Relaxed structures from a DFT study of Mn on Dy's site in Dy2O3 (Ia-3)

They can include metastable forms and reference structures, such as a clean host or a free molecule. Learned potentials proposed many of the starting structures, and made any amorphous part.

A periodic cell (Dy31MnO48, net moment 4 μB), relaxed in HSE06:
80
Lattice="0 0 -10.5989 0 10.5989 0 10.5989 0 0" pbc="T T T"
Dy 2.617 2.956 -10.573
Dy 2.606 8.345 -10.58
O 9.291 9.325 -9.752
O 3.824 1.371 -9.555
O 6.815 3.918 -9.568
O 1.509 6.665 -9.57
O 9.741 1.341 -9.37
O 1.043 3.819 -9.222
O 6.364 6.814 -9.244
O 4.259 9.1 -9.236
O 6.722 1.033 -9.116
O 3.922 4.237 -9.105
O 9.229 6.391 -9.119
O 1.416 9.547 -9.059
Dy 5.326 2.646 -8.299
Dy 0.048 7.978 -8.326
Dy 2.99 0.004 -7.951
Dy 7.623 5.306 -7.971
Dy 8.366 10.568 -8.029
Dy 2.314 5.306 -7.945
Dy 0.031 2.62 -7.645
Dy 5.302 7.953 -7.618
O 1.383 1.046 -6.769
O 9.246 4.237 -6.828
O 3.926 6.352 -6.79
O 6.692 9.564 -6.836
O 4.267 1.517 -6.657
O 6.355 3.81 -6.681
O 1.05 6.804 -6.669
O 9.565 9.102 -6.71
O 9.104 1.359 -6.419
O 1.49 3.913 -6.354
O 6.8 6.666 -6.356
O 3.8 9.23 -6.339
Dy 5.299 0 -5.302
Dy 10.598 0 -5.302
Dy 2.652 2.304 -5.279
Dy 7.953 2.979 -5.322
Dy 5.298 5.299 -5.302
Dy 10.597 5.299 -5.302
Dy 2.644 7.62 -5.282
Dy 7.944 8.294 -5.325
O 6.797 1.368 -4.264
O 3.797 3.932 -4.247
O 9.106 6.685 -4.249
O 1.493 9.239 -4.184
O 1.032 1.497 -3.894
O 9.546 3.795 -3.934
O 4.241 6.788 -3.923
O 6.33 9.081 -3.947
O 3.905 1.034 -3.769
O 6.67 4.246 -3.813
O 1.351 6.361 -3.776
O 9.214 9.553 -3.836
Dy 5.295 2.645 -2.986
Dy 10.564 7.978 -2.96
Dy 8.282 5.293 -2.659
Dy 7.606 10.593 -2.652
Dy 2.231 0.032 -2.575
Dy 2.973 5.292 -2.632
Dy 10.548 2.62 -2.278
Dy 5.271 7.952 -2.305
O 9.181 1.05 -1.544
O 1.367 4.207 -1.486
O 6.674 6.361 -1.5
O 3.874 9.565 -1.488
O 6.338 1.498 -1.368
O 4.233 3.785 -1.36
O 9.554 6.779 -1.381
O 0.855 9.258 -1.233
O 9.088 3.933 -1.035
O 3.782 6.68 -1.036
O 6.772 9.227 -1.048
O 1.303 1.272 -0.851
Dy 5.298 0 -0.003
Dy 7.991 2.254 -0.024
Dy 5.299 5.299 -0.002
Dy 10.597 5.299 -0.002
Dy 7.98 7.642 -0.032
Mn 10.597 10.598 -0.003

A periodic cell (Dy31MnO48, charge -1, net moment 5 μB), relaxed in HSE06:
80
Lattice="0 0 -10.5989 0 10.5989 0 10.5989 0 0" pbc="T T T"
Dy 7.991 2.27 -10.594
O 3.813 1.377 -9.551
O 6.803 3.923 -9.562
O 1.496 6.674 -9.566
O 9.107 9.229 -9.576
O 9.568 1.495 -9.228
O 1.049 3.814 -9.224
O 6.348 6.802 -9.234
O 4.255 9.107 -9.232
O 6.673 1.034 -9.104
O 3.932 4.256 -9.095
O 9.228 6.344 -9.109
O 1.371 9.571 -9.11
Dy 5.309 2.647 -8.296
Dy 0.006 7.994 -8.331
Dy 2.97 0.001 -7.971
Dy 2.304 5.309 -7.954
Dy 7.613 5.297 -7.963
Dy 8.328 10.594 -7.995
Dy -0.001 2.631 -7.63
Dy 5.299 7.959 -7.617
O 1.376 1.05 -6.787
O 9.231 4.251 -6.804
O 3.929 6.349 -6.799
O 6.676 9.558 -6.808
O 4.256 1.506 -6.668
O 6.348 3.802 -6.671
O 1.038 6.805 -6.679
O 9.562 9.101 -6.678
O 6.796 6.668 -6.353
O 3.796 9.232 -6.351
O 9.106 1.369 -6.344
O 1.505 3.933 -6.344
Dy -0.001 -0.001 -5.302
Dy 5.299 0 -5.303
Dy 2.646 2.305 -5.291
Dy 7.958 2.984 -5.301
Dy -0.001 5.299 -5.301
Dy 5.299 5.299 -5.301
Dy 2.638 7.614 -5.304
Dy 7.95 8.293 -5.311
O 6.801 1.367 -4.252
O 3.801 3.93 -4.252
O 9.092 6.665 -4.261
O 1.491 9.229 -4.258
O 1.034 1.497 -3.926
O 9.557 3.793 -3.924
O 4.248 6.797 -3.933
O 6.34 9.093 -3.936
O 3.921 1.039 -3.797
O 6.667 4.248 -3.804
O 1.366 6.348 -3.799
O 9.221 9.549 -3.817
Dy 5.295 2.638 -2.986
Dy 10.596 7.967 -2.974
Dy 8.292 5.29 -2.65
Dy 2.269 0.006 -2.608
Dy 2.983 5.3 -2.641
Dy 7.627 10.596 -2.633
Dy 10.592 2.605 -2.272
Dy 5.289 7.951 -2.308
O 9.226 1.026 -1.493
O 1.368 4.255 -1.494
O 6.664 6.341 -1.508
O 3.923 9.563 -1.5
O 6.342 1.492 -1.372
O 4.249 3.797 -1.369
O 9.549 6.784 -1.379
O 1.029 9.103 -1.376
O 6.782 9.222 -1.052
O 1.489 1.369 -1.028
O 9.1 3.924 -1.039
O 3.792 6.676 -1.043
Dy 5.298 0 -0.003
Mn 10.596 -0.001 -0.004
Dy 2.629 2.97 -0.002
Dy 5.298 5.299 -0.002
Dy 10.597 5.298 -0.002
Dy 7.967 7.627 -0.005
Dy 2.605 8.328 -0.009

A periodic cell (Dy31MnO48, charge -2, net moment 4 μB), relaxed in HSE06:
80
Lattice="0 0 -10.5989 0 10.5989 0 10.5989 0 0" pbc="T T T"
Dy 7.99 2.275 -10.597
Dy 2.625 2.95 -10.592
Dy 7.901 7.681 -10.519
Dy 5.385 10.515 -10.517
O 9.244 9.239 -9.666
O 6.802 3.915 -9.57
O 1.496 6.665 -9.569
O 3.828 1.359 -9.544
O 9.569 1.478 -9.243
O 1.036 3.807 -9.225
O 6.29 6.692 -9.222
O 4.187 9.086 -9.218
O 6.688 1.11 -9.083
O 3.916 4.239 -9.105
O 9.215 6.351 -9.092
O 1.386 9.573 -9.104
Dy 5.3 2.65 -8.292
Dy 0.022 7.991 -8.345
Dy 8.287 10.508 -8.073
Dy 2.97 0 -7.969
Dy 2.312 5.308 -7.955
Dy 7.599 5.289 -7.963
Dy 5.391 8.033 -7.665
Dy 10.575 2.611 -7.636
O 1.369 1.053 -6.788
O 9.228 4.241 -6.803
O 3.945 6.354 -6.819
O 4.247 1.519 -6.654
O 6.344 3.807 -6.664
O 1.048 6.802 -6.681
O 9.562 9.086 -6.698
O 6.691 9.624 -6.702
O 9.086 1.356 -6.351
O 6.815 6.683 -6.351
O 3.813 9.241 -6.352
O 1.499 3.933 -6.345
Dy 5.287 0.007 -5.28
Dy 10.585 -0.001 -5.32
Dy 2.638 2.31 -5.289
Dy 7.955 2.978 -5.302
Dy 5.298 5.318 -5.315
Dy 10.592 5.304 -5.307
Dy 2.658 7.619 -5.326
Dy 7.95 8.31 -5.304
O 3.801 3.937 -4.259
O 9.094 6.668 -4.254
O 1.5 9.232 -4.269
O 6.79 1.381 -4.239
O 1.026 1.494 -3.928
O 9.554 3.8 -3.925
O 4.243 6.798 -3.938
O 6.329 9.091 -3.932
O 3.909 1.061 -3.776
O 6.664 4.26 -3.795
O 1.365 6.35 -3.806
O 9.228 9.554 -3.822
Dy 5.298 2.638 -2.97
Dy 10.593 7.969 -2.967
Dy 2.279 0.002 -2.602
Dy 7.627 0.006 -2.639
Dy 2.974 5.297 -2.648
Dy 8.287 5.315 -2.633
Dy 10.588 2.611 -2.276
Dy 5.288 7.95 -2.311
O 9.224 1.046 -1.515
O 1.362 4.258 -1.491
O 6.654 6.342 -1.494
O 3.94 9.555 -1.484
O 6.345 1.477 -1.356
O 4.221 3.778 -1.377
O 9.541 6.803 -1.365
O 1.046 9.103 -1.389
O 3.781 6.663 -1.053
O 6.805 9.209 -1.127
O 1.481 1.364 -1.03
O 9.096 3.934 -1.04
Mn 0.015 0 0.001
Dy 5.29 5.276 -0.013
Dy 10.58 5.314 -0.002
Dy 2.607 8.325 -0.012

A periodic cell (Dy31MnO48, charge +4), relaxed in DD-RSH-CAM with forces of up to 0.14 eV/Å left:
80
Lattice="0 0 -10.5989 0 10.5989 0 10.5989 0 0" pbc="T T T"
Dy 7.936 2.239 -10.558
Dy 10.584 5.311 -10.589
Dy 5.291 10.597 -10.594
Dy 2.671 3.004 -10.541
O 9.314 10.024 -9.672
O 3.832 1.385 -9.569
O 6.841 3.897 -9.567
O 1.47 6.756 -9.553
O 1.169 9.927 -9.526
O 9.703 0.804 -9.398
O 6.321 6.798 -9.252
O 0.968 3.776 -9.228
O 4.128 9.105 -9.244
O 6.698 1.054 -9.075
O 3.889 4.252 -9.107
O 9.215 6.583 -9.095
Dy 5.307 2.676 -8.274
Dy 0.035 8.004 -8.276
Dy 2.99 0.073 -7.948
Dy 2.294 5.331 -7.947
Dy 7.614 5.331 -7.944
Dy 8.157 0.022 -7.747
Dy 5.232 7.922 -7.621
Dy 0.077 2.676 -7.534
O 1.371 1.023 -6.772
O 9.245 4.259 -6.823
O 3.884 6.334 -6.786
O 6.608 9.509 -6.766
O 4.239 1.479 -6.691
O 6.359 3.822 -6.683
O 1.006 6.845 -6.702
O 9.503 9.115 -6.717
O 9.112 1.407 -6.391
O 1.479 3.916 -6.359
O 6.759 6.67 -6.366
O 3.744 9.239 -6.364
Dy 2.675 2.323 -5.282
Dy 7.935 3.005 -5.3
Dy 5.289 5.292 -5.301
Dy 10.584 5.306 -5.293
Dy 2.641 7.603 -5.283
Dy 7.912 8.24 -5.3
Dy 0.004 10.592 -5.284
Dy 5.267 10.58 -5.282
O 6.824 1.34 -4.254
O 3.817 3.911 -4.238
O 9.09 6.658 -4.231
O 1.48 9.213 -4.196
O 1.063 1.487 -3.883
O 9.572 3.774 -3.903
O 4.236 6.785 -3.919
O 6.359 9.106 -3.891
O 3.94 1.058 -3.793
O 6.68 4.25 -3.802
O 1.347 6.341 -3.788
O 9.222 9.546 -3.828
Dy 5.336 2.654 -2.978
Dy 10.535 7.918 -3.012
Dy 2.976 5.269 -2.658
Dy 7.615 10.52 -2.674
Dy 2.353 10.597 -2.737
Dy 8.291 5.247 -2.645
Dy 0.01 2.659 -2.301
Dy 5.273 7.921 -2.324
O 1.359 4.176 -1.473
O 6.681 6.335 -1.48
O 3.898 9.545 -1.51
O 6.489 1.485 -1.364
O 4.243 3.762 -1.354
O 9.547 6.778 -1.36
O 0.854 9.342 -1.323
O 9.596 0.713 -1.236
O 9.12 3.822 -1.016
O 3.775 6.668 -1.041
O 6.787 9.221 -1.019
O 1.43 1.176 -0.883
Mn 0.302 0.015 -0.289
Dy 7.852 7.56 -0.088
Dy 2.665 8.296 -0.06
Dy 5.287 5.27 0.001

A periodic cell (Dy31MnO48, charge +4, net moment 2 μB), relaxed in DD-RSH-CAM with forces of up to 0.18 eV/Å left:
80
Lattice="0 0 -10.5989 0 10.5989 0 10.5989 0 0" pbc="T T T"
Dy 7.834 2.342 -10.568
Dy 5.252 5.286 -10.586
Dy 10.593 5.319 -10.574
Dy 5.292 10.591 -10.588
Dy 2.66 2.973 -10.542
O 9.31 9.993 -9.749
O 9.634 0.808 -9.611
O 3.848 1.381 -9.554
O 6.81 3.929 -9.558
O 1.494 6.712 -9.536
O 1.295 9.778 -9.395
O 0.965 3.766 -9.223
O 6.323 6.802 -9.247
O 4.196 9.109 -9.235
O 6.712 1.082 -9.076
O 3.882 4.239 -9.095
O 9.223 6.594 -9.097
Dy 0.079 7.999 -8.263
Dy 5.287 2.676 -8.248
Dy 2.982 0.054 -7.963
Dy 2.307 5.319 -7.93
Dy 7.618 5.356 -7.934
Dy 8.167 0.017 -7.77
Dy 5.246 7.932 -7.61
Dy 0.083 2.706 -7.519
O 1.367 1.036 -6.771
O 9.245 4.279 -6.818
O 3.895 6.342 -6.782
O 6.623 9.536 -6.772
O 4.232 1.489 -6.675
O 6.364 3.839 -6.686
O 1.025 6.848 -6.688
O 9.511 9.125 -6.725
O 9.106 1.411 -6.428
O 6.772 6.684 -6.356
O 3.743 9.237 -6.37
O 1.471 3.925 -6.335
Dy 0.006 0 -5.283
Dy 2.67 2.318 -5.273
Dy 7.93 3.012 -5.31
Dy 5.293 5.301 -5.296
Dy 10.578 5.337 -5.289
Dy 2.646 7.616 -5.269
Dy 7.92 8.254 -5.301
Dy 5.244 10.584 -5.29
O 6.794 1.353 -4.282
O 3.813 3.917 -4.242
O 9.085 6.681 -4.22
O 1.473 9.225 -4.19
O 1.055 1.488 -3.877
O 9.575 3.792 -3.915
O 4.237 6.784 -3.919
O 6.336 9.092 -3.916
O 3.923 1.049 -3.781
O 6.681 4.248 -3.804
O 1.343 6.352 -3.777
O 9.216 9.584 -3.797
Dy 5.31 2.662 -2.99
Dy 10.544 7.934 -2.981
Dy 2.978 5.278 -2.656
Dy 7.54 10.524 -2.713
Dy 2.333 10.596 -2.683
Dy 8.29 5.256 -2.649
Dy 0.044 2.71 -2.327
Dy 5.266 7.918 -2.323
O 9.575 0.624 -1.478
O 1.369 4.201 -1.466
O 6.673 6.325 -1.473
O 3.913 9.543 -1.499
O 6.47 1.498 -1.379
O 9.536 6.76 -1.358
O 4.239 3.761 -1.349
O 0.917 9.232 -1.28
O 3.788 6.656 -1.053
O 9.131 3.801 -1.024
O 6.787 9.22 -1.028
O 1.412 1.182 -0.85
Mn 0.332 10.508 -0.17
Dy 7.852 7.554 -0.092
Dy 2.691 8.281 -0.028

A periodic cell (Dy31MnO48, charge +2, net moment 2 μB), relaxed in DD-RSH-CAM with forces of up to 0.15 eV/Å left:
80
Lattice="0 0 -10.5989 0 10.5989 0 10.5989 0 0" pbc="T T T"
Dy 7.968 2.267 -10.575
Dy 2.622 2.974 -10.556
O 9.262 9.41 -9.783
O 3.837 1.378 -9.567
O 6.826 3.917 -9.558
O 1.502 6.723 -9.559
O 1.22 9.793 -9.48
O 9.778 1.332 -9.373
O 1.037 3.843 -9.218
O 6.352 6.821 -9.249
O 4.182 9.103 -9.223
O 6.717 1.043 -9.106
O 3.918 4.249 -9.11
O 9.232 6.441 -9.111
Dy 0.008 7.98 -8.378
Dy 5.323 2.668 -8.292
Dy 3.019 0.064 -7.954
Dy 7.621 5.319 -7.956
Dy 8.335 10.575 -7.982
Dy 2.312 5.323 -7.938
Dy 0.048 2.641 -7.625
Dy 5.29 7.943 -7.609
O 1.38 0.998 -6.797
O 9.246 4.238 -6.833
O 3.916 6.361 -6.779
O 6.688 9.558 -6.825
O 4.244 1.483 -6.688
O 6.357 3.813 -6.684
O 1.034 6.839 -6.695
O 9.58 9.106 -6.735
O 9.124 1.36 -6.419
O 1.493 3.903 -6.356
O 6.792 6.675 -6.355
O 3.774 9.248 -6.357
Dy 2.655 2.3 -5.276
Dy 7.954 2.975 -5.325
Dy 5.297 5.294 -5.303
Dy 10.597 5.295 -5.314
Dy 2.639 7.627 -5.276
Dy 7.95 8.288 -5.336
Dy 0.008 10.588 -5.29
Dy 5.304 10.591 -5.293
O 3.812 3.905 -4.254
O 6.819 1.35 -4.245
O 9.118 6.686 -4.241
O 1.493 9.232 -4.088
O 1.039 1.493 -3.879
O 9.553 3.777 -3.927
O 4.233 6.777 -3.929
O 6.364 9.095 -3.933
O 3.906 1.03 -3.761
O 6.677 4.238 -3.816
O 1.348 6.35 -3.787
O 9.23 9.548 -3.827
Dy 5.318 2.643 -2.983
Dy 10.534 7.916 -2.985
Dy 2.978 5.261 -2.662
Dy 8.283 5.271 -2.661
Dy 2.269 0.059 -2.577
Dy 7.62 10.548 -2.646
Dy 10.564 2.624 -2.26
Dy 5.29 7.931 -2.336
O 1.357 4.184 -1.494
O 6.686 6.357 -1.503
O 3.879 9.543 -1.493
O 6.421 1.49 -1.369
O 4.233 3.764 -1.361
O 9.558 6.768 -1.374
O 9.328 0.82 -1.296
O 3.796 6.656 -1.062
O 6.754 9.221 -1.057
O 0.82 9.296 -1.057
O 9.095 3.882 -1.042
O 1.243 1.273 -0.816
Dy 5.31 0.006 -0.01
Mn 10.493 0.105 -0.006
Dy 5.315 5.281 -0.013
Dy 10.594 5.294 -0.001
Dy 7.954 7.642 -0.049
Dy 2.724 8.265 -0.018

A periodic cell (Dy31MnO48, charge +1, net moment 3 μB), relaxed in DD-RSH-CAM with forces of up to 0.12 eV/Å left:
80
Lattice="0 0 -10.5989 0 10.5989 0 10.5989 0 0" pbc="T T T"
Dy 8.004 2.234 -10.564
Dy 2.629 2.967 -10.555
O 9.301 9.36 -9.802
O 3.84 1.38 -9.56
O 6.832 3.912 -9.562
O 1.496 6.725 -9.573
O 9.803 1.294 -9.364
O 1.236 9.803 -9.307
O 1.04 3.84 -9.221
O 6.361 6.826 -9.249
O 4.17 9.11 -9.239
O 6.724 1.028 -9.104
O 3.92 4.245 -9.1
O 9.235 6.429 -9.111
Dy 0.036 8.005 -8.367
Dy 5.327 2.656 -8.294
Dy 2.966 0.046 -7.971
Dy 7.621 5.319 -7.959
Dy 8.364 10.565 -8.007
Dy 2.306 5.327 -7.945
Dy 0.045 2.63 -7.633
Dy 5.275 7.955 -7.624
O 1.379 1.041 -6.76
O 9.246 4.239 -6.827
O 3.918 6.357 -6.786
O 6.686 9.557 -6.837
O 4.244 1.501 -6.68
O 6.356 3.815 -6.682
O 1.038 6.833 -6.689
O 9.567 9.099 -6.729
O 9.109 1.362 -6.43
O 1.5 3.92 -6.356
O 6.784 6.68 -6.362
O 3.773 9.246 -6.362
Dy 5.3 0.001 -5.303
Dy 2.655 2.307 -5.273
Dy 7.954 2.977 -5.326
Dy 0 5.298 -5.301
Dy 5.299 5.3 -5.301
Dy 2.641 7.621 -5.282
Dy 7.941 8.291 -5.327
Dy 0 10.597 -5.303
O 6.826 1.352 -4.239
O 3.814 3.919 -4.244
O 9.098 6.676 -4.25
O 1.489 9.236 -4.172
O 1.027 1.497 -3.876
O 9.556 3.763 -3.914
O 4.238 6.785 -3.921
O 6.35 9.099 -3.925
O 3.911 1.038 -3.768
O 6.679 4.239 -3.816
O 1.351 6.362 -3.775
O 9.218 9.559 -3.845
Dy 5.317 2.642 -2.98
Dy 10.548 7.97 -2.97
Dy 8.29 5.274 -2.659
Dy 2.232 0.037 -2.596
Dy 2.976 5.275 -2.647
Dy 7.63 10.549 -2.631
Dy 5.273 7.942 -2.31
Dy 10.564 2.594 -2.237
O 1.361 4.171 -1.491
O 6.675 6.351 -1.502
O 3.871 9.568 -1.502
O 6.429 1.49 -1.365
O 4.238 3.774 -1.354
O 9.558 6.756 -1.382
O 9.358 0.799 -1.299
O 0.799 9.302 -1.242
O 9.098 3.872 -1.033
O 3.762 6.687 -1.045
O 6.756 9.219 -1.042
O 1.293 1.237 -0.798
Dy 7.969 7.631 -0.052
Dy 5.297 0.001 -0.004
Mn 10.597 0 -0.002
Dy 5.297 5.301 -0.001
Dy 10.596 5.298 -0.001
Dy 2.593 8.364 -0.036

A periodic cell (Dy31MnO48, net moment 4 μB), relaxed in DD-RSH-CAM with forces of up to 0.15 eV/Å left:
80
Lattice="0 0 -10.5989 0 10.5989 0 10.5989 0 0" pbc="T T T"
Dy 2.616 2.958 -10.564
Dy 2.603 8.35 -10.579
O 9.302 9.332 -9.763
O 3.828 1.371 -9.554
O 6.819 3.916 -9.565
O 1.507 6.671 -9.57
O 9.751 1.331 -9.376
O 1.04 3.825 -9.222
O 6.366 6.817 -9.244
O 4.254 9.103 -9.233
O 6.728 1.035 -9.116
O 3.924 4.239 -9.102
O 9.231 6.402 -9.118
O 1.401 9.575 -9.084
Dy 5.324 2.647 -8.301
Dy 0.058 7.985 -8.331
Dy 2.987 0.006 -7.954
Dy 7.621 5.313 -7.97
Dy 8.37 10.567 -8.028
Dy 2.312 5.305 -7.945
Dy 0.038 2.617 -7.644
Dy 5.298 7.952 -7.616
O 1.384 1.044 -6.763
O 9.244 4.235 -6.832
O 3.924 6.352 -6.789
O 6.693 9.561 -6.837
O 4.264 1.514 -6.661
O 6.357 3.814 -6.685
O 1.052 6.806 -6.671
O 9.565 9.1 -6.715
O 9.108 1.362 -6.423
O 1.492 3.914 -6.353
O 6.797 6.67 -6.356
O 3.798 9.229 -6.341
Dy 5.298 0 -5.302
Dy 10.597 -0.001 -5.302
Dy 2.652 2.303 -5.28
Dy 7.952 2.98 -5.325
Dy -0.001 5.299 -5.302
Dy 5.298 5.299 -5.302
Dy 2.644 7.617 -5.279
Dy 7.945 8.296 -5.324
O 6.798 1.369 -4.263
O 9.104 6.684 -4.251
O 3.799 3.928 -4.247
O 1.488 9.236 -4.181
O 1.032 1.497 -3.889
O 9.544 3.792 -3.934
O 4.24 6.785 -3.919
O 6.332 9.084 -3.943
O 3.902 1.037 -3.766
O 6.673 4.247 -3.816
O 1.352 6.363 -3.772
O 9.213 9.553 -3.839
Dy 5.299 2.647 -2.988
Dy 10.56 7.98 -2.96
Dy 8.285 5.293 -2.658
Dy 7.609 10.593 -2.65
Dy 2.226 0.03 -2.577
Dy 2.975 5.286 -2.634
Dy 10.538 2.613 -2.273
Dy 5.271 7.951 -2.303
O 9.196 1.022 -1.52
O 1.366 4.195 -1.486
O 6.673 6.359 -1.502
O 3.869 9.564 -1.487
O 6.342 1.495 -1.371
O 4.23 3.78 -1.36
O 9.555 6.775 -1.382
O 0.844 9.269 -1.227
O 6.769 9.227 -1.05
O 9.09 3.927 -1.034
O 3.777 6.682 -1.039
O 1.295 1.267 -0.842
Mn 0 0.001 -0.003
Dy 5.299 -0.001 -0.002
Dy 7.992 2.248 -0.026
Dy -0.001 5.3 -0.003
Dy 5.298 5.299 -0.003
Dy 7.98 7.641 -0.037

A periodic cell (Dy31MnO48, charge -1, net moment 5 μB), relaxed in DD-RSH-CAM:
80
Lattice="0 0 -10.5989 0 10.5989 0 10.5989 0 0" pbc="T T T"
Dy 7.992 2.271 -10.593
O 6.801 3.922 -9.56
O 1.494 6.676 -9.564
O 9.109 9.228 -9.574
O 3.815 1.378 -9.549
O 9.566 1.492 -9.227
O 1.051 3.816 -9.223
O 6.35 6.8 -9.233
O 4.253 9.109 -9.231
O 6.674 1.036 -9.106
O 3.93 4.254 -9.097
O 9.227 6.346 -9.111
O 1.372 9.57 -9.112
Dy 5.309 2.647 -8.296
Dy 0.006 7.994 -8.331
Dy 2.969 0.001 -7.971
Dy 2.304 5.309 -7.955
Dy 7.614 5.297 -7.962
Dy 8.328 10.594 -7.996
Dy 10.598 2.63 -7.631
Dy 5.299 7.959 -7.618
O 1.377 1.052 -6.785
O 9.23 4.249 -6.802
O 3.928 6.351 -6.797
O 6.677 9.556 -6.806
O 4.254 1.504 -6.669
O 6.35 3.804 -6.672
O 1.041 6.803 -6.68
O 9.56 9.103 -6.679
O 6.794 6.67 -6.355
O 3.798 9.23 -6.353
O 9.108 1.37 -6.346
O 1.503 3.932 -6.346
Dy -0.001 -0.001 -5.302
Dy 5.299 0 -5.303
Dy 2.646 2.305 -5.291
Dy 7.958 2.984 -5.301
Dy 5.299 5.3 -5.301
Dy 10.598 5.299 -5.301
Dy 2.638 7.615 -5.304
Dy 7.95 8.293 -5.311
O 6.799 1.368 -4.25
O 9.094 6.666 -4.258
O 1.489 9.228 -4.256
O 3.803 3.929 -4.25
O 1.036 1.495 -3.925
O 9.555 3.795 -3.923
O 4.245 6.795 -3.932
O 6.342 9.095 -3.935
O 3.92 1.042 -3.799
O 6.668 4.246 -3.806
O 1.367 6.35 -3.801
O 9.22 9.547 -3.819
Dy 5.296 2.639 -2.985
Dy 10.596 7.968 -2.973
Dy 2.269 0.006 -2.607
Dy 2.982 5.299 -2.642
Dy 8.292 5.291 -2.65
Dy 7.628 10.596 -2.632
Dy 10.591 2.604 -2.272
Dy 5.289 7.951 -2.308
O 9.226 1.028 -1.49
O 1.369 4.253 -1.492
O 6.665 6.343 -1.506
O 3.922 9.561 -1.498
O 6.344 1.49 -1.373
O 4.247 3.798 -1.37
O 9.547 6.782 -1.38
O 1.03 9.106 -1.377
O 6.781 9.22 -1.054
O 1.487 1.37 -1.029
O 9.102 3.922 -1.041
O 3.794 6.677 -1.045
Dy 5.298 0 -0.003
Mn 10.596 -0.001 -0.004
Dy 2.628 2.969 -0.002
Dy 5.298 5.3 -0.002
Dy 10.597 5.299 -0.002
Dy 7.968 7.629 -0.005
Dy 2.604 8.328 -0.009

A periodic cell (Dy31MnO48, charge -2, net moment 4 μB), relaxed in DD-RSH-CAM:
80
Lattice="0 0 -10.5989 0 10.5989 0 10.5989 0 0" pbc="T T T"
Dy 7.992 2.276 -10.596
Dy 2.625 2.949 -10.593
Dy 7.903 7.683 -10.522
Dy 5.383 10.516 -10.518
O 9.245 9.237 -9.661
O 6.8 3.915 -9.568
O 1.494 6.666 -9.567
O 3.83 1.36 -9.541
O 9.569 1.475 -9.243
O 1.039 3.81 -9.224
O 6.293 6.69 -9.221
O 4.182 9.089 -9.218
O 6.689 1.114 -9.085
O 3.915 4.237 -9.107
O 9.215 6.353 -9.094
O 1.386 9.574 -9.109
Dy 5.301 2.65 -8.292
Dy 0.021 7.993 -8.345
Dy 8.286 10.51 -8.072
Dy 2.967 0.001 -7.97
Dy 2.313 5.309 -7.956
Dy 7.601 5.29 -7.963
Dy 5.388 8.031 -7.667
Dy 10.576 2.611 -7.637
O 1.37 1.055 -6.785
O 9.227 4.238 -6.8
O 3.943 6.356 -6.815
O 4.244 1.516 -6.656
O 6.346 3.809 -6.665
O 1.051 6.8 -6.681
O 9.56 9.089 -6.697
O 6.691 9.62 -6.699
O 9.09 1.358 -6.352
O 6.812 6.683 -6.354
O 3.814 9.24 -6.355
O 1.497 3.932 -6.347
Dy 5.288 0.007 -5.281
Dy 2.638 2.311 -5.289
Dy 7.954 2.977 -5.303
Dy 5.299 5.318 -5.315
Dy 10.592 5.304 -5.307
Dy 2.658 7.62 -5.326
Dy 7.95 8.308 -5.304
Dy 10.586 10.598 -5.32
O 3.804 3.935 -4.256
O 9.097 6.669 -4.252
O 1.498 9.231 -4.265
O 6.789 1.382 -4.236
O 1.029 1.492 -3.927
O 9.552 3.801 -3.924
O 4.241 6.795 -3.937
O 6.331 9.094 -3.931
O 3.909 1.063 -3.779
O 6.665 4.257 -3.797
O 1.366 6.353 -3.808
O 9.227 9.552 -3.824
Dy 5.298 2.638 -2.969
Dy 10.593 7.97 -2.966
Dy 2.28 0.003 -2.601
Dy 7.629 0.005 -2.639
Dy 2.973 5.297 -2.649
Dy 8.287 5.314 -2.633
Dy 10.588 2.61 -2.277
Dy 5.289 7.95 -2.312
O 9.225 1.045 -1.511
O 1.363 4.255 -1.488
O 6.655 6.344 -1.492
O 3.938 9.553 -1.482
O 6.349 1.475 -1.357
O 4.219 3.78 -1.378
O 9.541 6.799 -1.367
O 1.046 9.108 -1.389
O 3.783 6.665 -1.056
O 6.802 9.208 -1.13
O 1.478 1.365 -1.031
O 9.099 3.932 -1.043
Mn 0.015 -0.001 -0.001
Dy 5.29 5.277 -0.012
Dy 10.58 5.313 -0.002
Dy 2.605 8.324 -0.013
